Within MS-B86bl, CaZrGeO5 [C2/c] (+0.8% biaxial strain in the (001) plane) is found to have a theoretical direct gap E_g,dir of 4.232 eV.
As2Ga6InP5 [No. 160] was studied in DFT-HSE06, where its theoretical direct gap E_g,dir equals 1.302 eV.
Within GW (G0W0@HSE06), AlAsO4 [Cmcm] is found to have a theoretical direct gap E_g,dir of 6.583 eV.
Within DFT-r2SCAN, InB3N4 [Pm] is found to have a theoretical direct gap E_g,dir of 0.389 eV.
As measured, unstrained O2Ti (anatase, I41/amd) has a smallest direct gap of 3.98 eV (experiment quoted from earlier work). Within DFT-HSE06, O2Ti-B (uniaxial strain ε = +0.5% along [001]) is found to have a theoretical direct gap E_g,dir of 4.580 eV.
ordered AlAs0.2Sb0.8 [No. 44] (at a pressure of 1 GPa) was studied in mBJ, where its theoretical direct gap E_g,dir equals 1.566 eV.
Y6WO12 [R-3] (+3% biaxial strain in the (11-20) plane) was studied in HISS+SOC, where its theoretical direct gap E_g,dir equals 5.285 eV.
Measurements on GaP0.4Sb0.6 (alloy, zinc blende, F-43m) find a band gap of 1.04 eV (film, 300 K, spectroscopic ellipsometry). ordered GaP0.4Sb0.6 [No. 44] was studied in DFT-HSE06, where its theoretical direct gap E_g,dir equals 0.840 eV.
Fr2CsK3I6 [C2/m] was studied in HSEsol+SOC, where its theoretical direct gap E_g,dir equals 4.184 eV.
AsBr3Zn3 [No. 6] was studied in DFT-PBEsol, where its theoretical direct gap E_g,dir equals 1.072 eV.
Mg2GaPN4 [Pmn21] was studied in DFT-HSE06, where its theoretical direct gap E_g,dir equals 4.058 eV.
ZnO2 [Pa-3] (-4.5% biaxial strain in the (001) plane, other dimensions held) was studied in DFT-HSE06, where its theoretical direct gap E_g,dir equals 4.725 eV.
AgGaMgTe3 [No. 8] was studied in DFT (LDA) (remark: doubtful: the gap is so narrow that the bands may be crossed or inverted), where its theoretical direct gap E_g,dir equals 0.106 eV.
Within ωB97X, double perovskite Sr2AlTaO6 [Fm-3m] (+2.4% uniaxial strain along [001], other dimensions held) is found to have a theoretical direct gap E_g,dir of 10.30 eV, an energy relative to the unstrained structure of 5.563 meV atom⁻¹ and an axial stress under uniaxial loading (tensile positive) of 6.334 GPa.
Within HSE12s, B2BaMgO5 [No. 5] (under biaxial strain of +1% in the (100) plane, other dimensions fixed) is found to have a theoretical direct gap E_g,dir of 6.718 eV, an energy relative to the unstrained structure of 1.134 meV atom⁻¹ and a mean in-plane stress (negative in compression) of 1.364 GPa.
Zn3PI3 [Pm] (-1.2% uniaxial strain along [100]) was studied in DFT-HSE06, where its theoretical direct gap E_g,dir equals 3.030 eV.
Within HSE06+D3, S [No. 154] (remark: doubtful: the cells may differ in a second way, such as a distortion that only some of them made, so their differences needn't come from the stated change) is found to have a theoretical direct gap E_g,dir of 3.623 eV.
ScAlN2 [I41/amd] (-0.75% biaxial strain in the (001) plane) was studied in PBE0, where its theoretical direct gap E_g,dir equals 2.914 eV.
Cd4CsP3 [No. 123] was studied in WC, where its theoretical direct gap E_g,dir equals 0.437 eV.
ordered Sn0.2Ge0.8Se0.8Te0.2 [No. 160] was studied in B3PW91, where its theoretical direct gap E_g,dir equals 1.141 eV.
Experiment gives S2Sn (P-3m1) a smallest direct gap of 2.88 eV (optical measurement). Within DD-RSH-CAM, S2Sn [No. 137] is found to have a theoretical direct gap E_g,dir of 2.449 eV.
ordered In0.2Ga0.8As0.4Sb0.6 [No. 160] was studied in HISS (remark: doubtful), where its theoretical direct gap E_g,dir equals 0.441 eV.
ordered Mo0.5W0.5SeTe [No. 156] was studied in rVV10, where its theoretical direct gap E_g,dir equals 1.020 eV.
Within rVV10, AgCN [No. 183] (remark: doubtful: it relaxed to a cell whose proportions differ from the given one's by over 8%) is found to have a theoretical direct gap E_g,dir of 2.321 eV.